Computed values

When Cu2MgGeTe4 [I-42m] is calculated with hybrid DFT (HSE06), the calculated band gap Eg is 0.88 eV.
When IrGaSi6 [R-3m, rhombohedral] is calculated with hybrid DFT (HSE06), the calculated band gap Eg is 0.00 eV.
We ran HSEsol on Ag3HgPO4 [C2, monoclinic] and found that its calculated band gap Eg is 0.59 eV.
When K3CuO2F2 [Immm, orthorhombic] is calculated with hybrid DFT (HSE06), the calculated band gap Eg is 3.06 eV.
When Hf2CS2 [P-3m1, trigonal] is calculated with hybrid DFT (HSE06), the calculated band gap Eg is 0.00 eV.
We ran hybrid DFT (HSE06) on titanium(II) bromide [P63/mmc, hexagonal] and found that its calculated band gap Eg is 1.59 eV.
When Sr6La2Al4O15 [C2, monoclinic] is calculated with hybrid DFT (HSE06), the calculated band gap Eg is 5.34 eV.
We ran hybrid DFT (HSE06) on spinel cobalt gallate and found that its calculated band gap Eg is 3.57 eV. Experiment gives it an optical gap of 3.55 eV (spinel, single crystal, ellipsometry).
We ran DFT (r2SCAN) on Sr2La2Ge2O9 [P21/c, monoclinic] and found that its calculated band gap Eg is 4.18 eV.
When 8H-carborundum [P63mc, hexagonal] is calculated with GW (G0W0@r2SCAN), the calculated band gap Eg is 3.51 eV. In the lab, it shows a band gap of 2.8 eV (8-layer polytype, optical).
We ran hybrid DFT (HSE06) on MgZn2P2 [P-3m1] and found that its calculated band gap Eg is 1.25 eV.
We ran DD-RSH-CAM with spin-orbit coupling on CuBS2 [Pna21, orthorhombic] and found that its calculated band gap Eg is 3.65 eV. Experiment gives CuBS2 (I-42d) an optical gap of 3.61 eV (at an unstated temperature, by diffuse reflectance, on a powder).